DFT results

Fe4N (space group Pm-3m); PBEsol; volume 10 Å³/atom [measured: Fe4N (P-43m): volume 10.89 Å³/atom (diffraction)]
hcp Sn; r²SCAN (remark: doubtful); volume 27 Å³/atom [measured: Sn (I41/amd): volume 27.05 Å³/atom (diffraction)]
Y2TiAlO6 (space group P4/mmm); SevenNet-l3i5 (machine-learned potential); volume 11 Å³/atom
Sn2GeSi (space group P3m1), at 4.5 GPa; PBE; volume 27 Å³/atom